TiCo₂Ge [P4/mmm, no. 123] by HSE06 hybrid DFT => computed band-gap energy 0.00 eV
Ta₂HfS₂Se₄ [P3m1, no. 156], under 4 GPa by r2SCAN+D3(BJ) => volumetric strain -7.630 %
Li2CaMgBr6 [R3] by DFT (PBEsol) => single-crystal elastic constant C33 47.10 GPa, single-crystal elastic constant C44 14.80 GPa, VRH Poisson's ratio 0.295, longitudinal wave velocity of the polycrystalline aggregate 3.517 km/s, isotropic aggregate VS 1.896 km/s, θD^el 214.7 K
FeMnSb₂O₈ [Cmmm, no. 65] by HSE06 hybrid DFT => magnetic moment 0.75 Bohr magnetons per atom
Sr₂MgHg₃ [Cm, no. 8] by r2SCAN meta-GGA => mass density 7.761 g/cm3, mean nearest-neighbour (NN) spacing 3.059 Å, a 11.65 Å, b-axis lattice constant 5.027 Å, lattice parameter c 7.967 Å, interaxial angle β in the conventional cell 132.7 °
Ti₃V₂Hf₃ [Immm, no. 71] by SOGGA => electronic density of states near the Fermi level (within about 0.2 eV) 1.918 states/eV per atom
AgFe2SbTe4 [Fmm2] by PBEsol+DMFT (remark: not the ground state) => maximum long-time d-shell magnetic moment in the paramagnetic phase 2.834 μB, highest instantaneous on-site magnetic moment of the d electrons 2.923 μB
MnCo₃ [P4/mmm, no. 123] by PBEsol+DMFT => maximum long-time d-shell magnetic moment in the paramagnetic phase 3.075 μB, highest instantaneous on-site magnetic moment of the d electrons 3.351 μB
Ti₃Pd₄ [I4/mmm, no. 139] by EAM (force field) => lowest optical-branch frequency at the BZ center (negative for an imaginary mode) 81.30 cm-1
Mg₄GeTeSe₄ [I4/m, no. 87] by PET-OMat-S (machine-learned potential) => single-crystal elastic constant C44 32.01 GPa, VRH Poisson's ratio 0.228, longitudinal wave velocity of the polycrystalline aggregate 4.721 km/s, isotropic aggregate VS 2.803 km/s, θD^el 327.7 K
TiCoSi [Pnma, no. 62], under 2 GPa by PET-MAD-S 1.6 (machine-learned potential) => cell volume per atom 12.6 Å³/atom
Ni₂AgIn₂ [P3m1, no. 156] by PET-OMat-S (machine-learned potential) => cell volume per atom 17.5 Å³/atom
NiPd5In4 [C2/m], on the lattice of NiAu5In4 by r2SCAN meta-GGA => isotropic shear modulus μ (Hill approximation) 25.65 GPa, E_VRH 67.98 GPa, VRH Poisson's ratio 0.325, longitudinal wave velocity of the polycrystalline aggregate 3.402 km/s, isotropic aggregate VS 1.732 km/s, θD^el 211.5 K
SrIn₂SnO₆ [R3̄, no. 148] by SevenNet-l3i5 (machine-learned potential) => cell volume per atom 16.2 Å³/atom
Na2AgPS4 [I-4] by vdW-DF3-opt2 (remark: doubtful: it includes the strain energy of another functional's geometry) => formation energy from the elements -0.73 eV per atom
Cu₂ZnCl₄ [I4̄2m, no. 121] by GFN1-xTB (tight binding) => isotropic shear modulus μ (Hill approximation) 6.99 GPa, E_VRH 18.91 GPa, single-crystal elastic constant C11 24.12 GPa, single-crystal elastic constant C12 17.28 GPa, single-crystal elastic constant C13 19.88 GPa
Ca₂TaSnO₆ [R3, no. 146] by MACE-MPA-0 (machine-learned potential) => lowest optical-branch frequency at the BZ center (negative for an imaginary mode) 140.9 cm-1
C₅FeO₅ [C2/c, no. 15], under 3 GPa by PET-OMAD-S+D3(BJ) (machine-learned potential) (remark: without LO-TO splitting) => ω_max(Γ) 2114 cm-1 [observed: C5FeO5 (C2/c) at ambient pressure: highest zone-centre phonon 2116 cm⁻¹ (120 K, Raman spectroscopy)]
Ni₁₂In₃Sn [P4/mmm, no. 123] by SevenNet-l3i5 (machine-learned potential) => single-crystal elastic constant C44 74.26 GPa, VRH Poisson's ratio 0.343, longitudinal wave velocity of the polycrystalline aggregate 4.973 km/s, isotropic aggregate VS 2.433 km/s, θD^el 346.1 K
Ir₇Sn [Fm3̄m, no. 225] by rev-vdW-DF2 => cell volume per atom 15.0 Å³/atom
PbSn2HgSe4 [Cmmm] by PET-MAD-S 1.6 (machine-learned potential) => cell volume per atom 26.9 Å³/atom
Co₃Ni [I4/mmm, no. 139] by SevenNet-0 (machine-learned potential) => cell volume per atom 10.9 Å³/atom
Ca₅Ga₄Pb [P4/mmm, no. 123] by PET-OMat-S (machine-learned potential) (remark: doubtful: it relaxed to a cell whose proportions differ from the given one's by over 8%) => lowest optical-branch frequency at the BZ center (negative for an imaginary mode) 40.08 cm-1
BaSrAl4S8 [C222], +2% biaxial strain in the (100) plane by r2SCAN meta-GGA => E_strained − E_unstrained 4.152 meV per atom, half-trace of the in-plane stress tensor (compression negative) 1.354 GPa
Cd₂HfTiO₆ [R3, no. 146] by DFT (PBEsol) => computed direct band gap 3.132 eV
InGa₂BP₄ [R3m, no. 160] by DFT (PBEsol) => formation energy from the elements -0.12 eV per atom
IrCu₃Al₄ [P4/mmm, no. 123] by MACE-MPA-0 (machine-learned potential) => formation energy from the elements -0.37 eV per atom
Nb2NiBi [P21/m], +1% biaxial strain in the (010) plane by HSEsol+SOC => computed band-gap energy 0.00 eV
CoCuAl₂ [Imm2, no. 44] by MACE-MPA-0 (machine-learned potential) (remark: without LO-TO splitting) => ω_max(Γ) 348 cm-1
Mg₂CdY₃Cu₃ [Amm2, no. 38], -2.25% (001) biaxial strain by r2SCAN meta-GGA => cell volume per atom 20.6 Å³/atom
Na₂H₄ScO₄Cl [P4/nmm, no. 129] by DD-r2SCANH => computed direct band gap 8.595 eV
FeCo₄Pt₆Rh [Pmm2, no. 25] by vdW-DF2 => electronic density of states near the Fermi level (within about 0.4 eV) 1.215 states/eV per atom, DOS spin polarization near EF -33.74 %, largest on-site spin moment 2.812 μB